Simulation summary

1. YScInN3 (Imm2): RS-DDH calculated smallest direct gap 2.439 eV
2. Rb2PdAsP (P21/m), +1.2% biaxial strain in the (001) plane: PET-MAD-S 1.6 (machine-learned potential) volume 30.2 Å³/atom
3. Cd3Sn2Te5 (C2/m): PBEsol volume 28.4 Å³/atom
4. ZnS (P3m1), (0001) plane strained biaxially by +1.6%: r2SCAN volume 20.0 Å³/atom; vs measured: unstrained ZnS (P63mc): volume 19.81 Å³/atom (diffraction)